In the lab, Ge1 Ir1 (Pnma) shows a volume of 15.37 Å³/atom (diffraction). At the PBEsol level, Ge1 Ir1 (space group P2_13) shows a volume of 14.4 Å³/atom.

At the r²SCAN level, Au2 Ca1 Pd3 (space group Cmmm) shows a density of states within about 0.4 eV of the Fermi level of 0.511 states/eV per atom.

According to LDA, C1 F1 O3 Rb2 Tl1 (space group P2_1/m) has a volume of 16.8 Å³/atom.

At the r2SCANh level, Bi3 Hf4 Ir4 Sb1 (space group P-43m) shows a computed band gap of 0.64 eV.

At the LDA level, zinc-blende BeS (space group F-43m) (+1% uniaxial strain along [110]) shows an energy relative to the unstrained cell of 0.672 meV/atom and a uniaxial stress, positive in tension of 1.712 GPa.

At the r²SCAN level, Ca1 Cr4 Mn1 Se8 (space group F-43m) (-0.5% uniaxial strain along [111]) shows a largest spin moment on one atom of 4.436 μB, an energy relative to the unstrained cell of 0.115 meV/atom and a uniaxial stress, positive in tension of -0.322 GPa.

At the PET-OMat-S (machine-learned potential) level, Cu1 Ge2 Ir1 Sr1 (space group I-4m2) shows a bulk modulus of 72 GPa.

At the LDA level, Ge1 Si1 (space group P-6m2) shows an energy relative to the zinc blende structure of 9.49 meV/atom.

According to HSE06, Hf2ZrC (space group C2/m) has a volume of 18.6 Å³/atom.

At the PBEsol level, B1 C1 Cs1 (space group P6_3/mmc) (remark: doubtful) shows a refractive index at 589 nm of 2.979 and a refractive index at 193 nm of 2.454.

At the LDA level, C1 F2 Sc2 (space group P-3m1) shows a computed band gap of 0.83 eV.

When In0.80Ga0.20N (alloy, P63mc) is measured, the thermal conductivity is 5.3 W/(m K) (film, 723 nm, 295 K, time-domain thermoreflectance) and the thermal conductivity is 5.1 W/(m K) (film, 302 nm, 295 K, time-domain thermoreflectance). At the PET-OMat-S (machine-learned potential) level, Ga1 In4 N5 (space group I-4) shows a lowest optical phonon at the zone centre (negative if imaginary) of 119.2 cm⁻¹, a mean lattice thermal conductivity at 300 K of 50.47 W/(m K), a lattice thermal conductivity across the c axis at 300 K of 50.69 W/(m K), a lattice thermal conductivity along the c axis at 300 K of 50.03 W/(m K) and a mean lattice thermal conductivity at 300 K with a single isotope of each element of 51.17 W/(m K).

According to HSE12s, monoclinic aluminum niobate (space group C2/m) has a computed band gap of 5.35 eV.

According to vdW-DF3-opt1, Cu5 In1 (space group P-62m) has a density of states within about 0.2 eV of the Fermi level of 0.302 states/eV per atom.

According to HSE06, Mo4 Nb3 Ti1 (space group P4/mmm) has a formation energy of -0.09 eV/atom.

According to PBEsol, O9 Pb1 Ti4 (space group C2) has a bulk modulus of 78 GPa.